DFT results

TaNb2TiN4 [P3m1], on the lattice of TaNb2VN4; PBEsol; density of electronic states g(E) within roughly 0.2 eV on either side of the Fermi level 0.331 states/eV per atom
LaPdMnGe2 [I-4m2], -1% biaxial strain in the (110) plane; HSE06; lowest zone-center optical phonon frequency (negative if imaginary) 80.31 1/cm
Au3Ag [Pmm2]; HSE06; mean atomic volume 17.6 Å³ per atom
Pt3Ag [P4/mmm]; r²SCAN+rVV10; mean atomic volume 15.5 Å³ per atom [experiment: Pt3Ag (Pm-3m): volume = 14.83 Å³/atom (diffraction)]
KHgBiF6 [P-6]; PBEsol; elastic-constant Debye temperature TD 233.5 K
Ba3Hf2ZrO9 [Cmmm]; SevenNet-l3i5 (machine-learned potential); lowest zone-center optical phonon frequency (negative if imaginary) 74.01 1/cm
LiO3 [Imm2]; HSE06; calculated band gap 0.00 eV
LaBiAl2O6 [I4mm]; CAM-B3LYP; calculated band gap 7.20 eV
Sr2CuInO3S [P4/nmm], -0.8% biaxial strain in the (001) plane; SevenNet-0 (machine-learned potential); strain-induced change in total energy 0.972 meV atom⁻¹; average in-plane stress (tensile positive) -1.173 GPa
Nb4Ta3Mo2 [P-3m1]; MS-PBEl; calculated band gap 0.00 eV
HfNbTa2Ge2 [Cmcm], at 10 GPa; r²SCAN+SOC; calculated band gap 0.00 eV
ordered Ga0.75Al0.25N [P3m1], +1.2% biaxial strain in the (0001) plane; r²SCAN; strain-induced change in total energy 4.373 meV atom⁻¹; average in-plane stress (tensile positive) 5.325 GPa
TaWMo3 [I4mm]; r²SCAN; ρab (phonon-limited, 300 K) 4.341 micro-ohm cm; ρc (phonon-limited, 300 K) 5.201 micro-ohm cm; λe-ph 0.182; electronic MFP λe (T = 300 K) 26.15 nm
MoIr [Amm2]; WC; density of electronic states g(E) within roughly 0.2 eV on either side of the Fermi level 0.756 states/eV per atom
GaBiSe4 [Cmmm]; r²SCAN; enthalpy of formation -0.05 eV atom⁻¹
Zr2TaNbO8F2 [P2]; r²SCAN (remark: without LO-TO splitting); highest phonon wavenumber at q = 0 (without LO–TO splitting) 906 1/cm
KTlI2 [R3m], +3% uniaxial strain along [11-20]; PBEsol; static dielectric constant 10.0
Mg5CdZn4Sn2 [I4/mmm]; r²SCAN; lowest zone-center optical phonon frequency (negative if imaginary) 26.69 1/cm
Y3Ni2Au [P4/mmm]; PBEsol; density of electronic states g(E) within roughly 0.2 eV on either side of the Fermi level 0.733 states/eV per atom; modulus of rigidity (Hill average) 34.92 GPa; polycrystalline Young's modulus (Hill) 93.19 GPa; c11 137.8 GPa; c12 68.10 GPa; c13 71.18 GPa
ZnSiPSb [I212121]; HSE06; maximum zone-centre vibrational frequency of the computational cell 441.1 1/cm
HfZrMo2Si2 [Cm]; vdW-DF-cx; calculated band gap 0.00 eV
AlB3N4 [P-43m], +3% uniaxial strain along [111], other dimensions held; PBEsol; calculated Eg^dir 3.325 eV
CuGeSbTe [R3m], +3.6% shear strain between [0001] and [11-20]; PBEsol; lowest zone-center optical phonon frequency (negative if imaginary) 38.32 1/cm
tantalum pentoxide (Ta2O5) [C2/m], -1% biaxial strain in the (100) plane; PBEsol (remark: without LO-TO splitting); highest phonon wavenumber at q = 0 (without LO–TO splitting) 998 1/cm